rVV10 run on cubic ZrO2 (Fm-3m) finished: formation energy = -3.60 eV/atom [measured: ZrO2 (phase not stated): formation enthalpy = -1100.6 kJ/mol (298 K)]
r2SCAN+D3 run on dicalcium nitride (R-3m) finished: effective isotropic shear modulus μ = 16.7 GPa, aggregate Young's modulus = 43.7 GPa, Poisson coefficient ν in the isotropic approximation = 0.309, c11 = 110 GPa, c12 = 29.8 GPa, c13 = 6.1 GPa
DFT (LDA) run on Ni2VGa (Fm-3m) finished: a-axis lattice constant = 5.663 Å [measured: a = 5.806 Å (diffraction)]
B3LYP run on iron phosphorus trisulfide (C2/m), based on the r²SCAN-rVV10 crystal structure finished: calculated band gap = 2.76 eV
SCAN run on half-Heusler MnPtSn (F-43m) finished: formation energy = -0.60 eV/atom
vdW-DF-cx run on L21 Fe2MnSi (remark: in its own antiferromagnetic order) finished: magnetic moment per atom = 0.00 Bohr magnetons per atom [measured: saturation moment per atom = 0.6 μB (L2_1, 5 K, bulk, prepared at 900 C)]
revPBE+D3 run on ScAg2 (I4/mmm) finished: formation energy = -0.33 eV/atom
RPA run on rutile-type cobalt(II) fluoride, r2SCAN+U relaxed structure finished: B0 = 113 GPa [measured: bulk modulus = 104 GPa (at room temperature, by x-ray diffraction under pressure)]
BLYP run on manganese phosphorus trisulfide (C2/m) (remark: it relaxed far from the starting structure; in its own antiferromagnetic order) finished: magnetic moment per atom = 0.00 Bohr magnetons per atom
rev-vdW-DF2 run on europium oxysulfate (C2/c) finished: a-axis lattice constant = 13.672 Å, cell length b = 4.224 Å, lattice parameter c = 8.194 Å, β = 107.87 deg
r2SCAN+rVV10 run on delafossite CuFeO2 (R-3m) finished: cohesive energy = 4.93 eV/atom
revPBE+D3 run on Yb2CdS4 (Fd-3m) finished: Yb spin moment = 0.48 Bohr magnetons